We ran r²SCAN on gallium monophosphide and found that its mean atomic volume is 20 Å^3/atom. As measured, it has a volume of 20.24 Å³/atom (diffraction).
When rock-salt ZrN (Fm-3m) is calculated with rev-vdW-DF2, the density of states within about 0.2 eV of the Fermi energy is 0.338 states/eV per atom, the mean carrier speed at the Fermi energy is 10.07 10⁵ m/s, the orientationally averaged unscreened plasma frequency is 8.742 eV and the (ρλ)_avg over directions is 6.718 10⁻¹⁶ Ω m². In experiments on ZrN (Fm-3m), the plasma energy is 7.35 eV (film, 295 K, Drude-Lorentz fit to published optical spectra).
When germanium(IV) oxide (Cc) is calculated with HSE06@PBE, the theoretical direct band gap is 5.494 eV. Experimentally, GeO2 (rutile, P42/mnm) has a band gap of 4.68 eV.
When CdHgS2 (P-4m2) is calculated with PBEsol, the isotropic shear modulus μ (Hill approximation) is 16.60 GPa, the Young's modulus (Voigt–Reuss–Hill average) is 45.64 GPa, the c11 is 89.66 GPa, the c12 is 38.82 GPa and the c13 is 54.75 GPa.
When ordered Mg0.75Cd0.25Se (P-43m) is calculated with rev-vdW-DF2, the mean atomic volume is 28 Å^3/atom.
When 3C-carborundum ((110)-plane biaxial strain: +3%) is calculated with PBEsol, the mean atomic volume is 11 Å^3/atom. In experiments on unstrained SiC (F-43m), the volume is 10.35 Å³/atom (diffraction).
When antifluorite dirubidium sulfide is calculated with PBEsol (remark: doubtful), the hole conductivity effective mass (directional harmonic mean) is 2.475 m_e.
When tetragonal diplatinum silicide (external pressure of 7.5 GPa) is calculated with PBEsol, the c13 is 229.0 GPa, the c33 is 297.2 GPa, the c44 is 72.69 GPa, the polycrystalline Poisson's ratio ν (Hill average) is 0.372, the vL (polycrystal) is 4.854 km/s and the polycrystalline transverse sound velocity is 2.193 km/s.
When ScNi (Pm-3m) (at 4 GPa) is calculated with PBEsol, the c44 is 57.17 GPa, the polycrystalline Poisson's ratio ν (Hill average) is 0.324, the vL (polycrystal) is 5.963 km/s, the polycrystalline transverse sound velocity is 3.046 km/s and the θD from elastic constants is 414.0 K.
We ran PBEsol on rock-salt calcium monoselenide and found that its ρ_calc is 3.898 g/cm^3, its mean NN distance is 2.938 Å, its lattice parameter a is 5.876 Å and its mean distance d_avg of the 6 nearest atoms from the Ca site is 2.938 Å. As measured, it has a density of 3.82 g/cm³ and a = 5.91 Å (host lattice for dilute Eu2+ doping).
We ran PET-OMAD-S (machine-learned potential) on ordered In0.5Ga0.5N (R-3m) and found that its B0 is 195 GPa.
We ran LDA on C2HfSi (P3m1) and found that its theoretical direct band gap is 1.258 eV.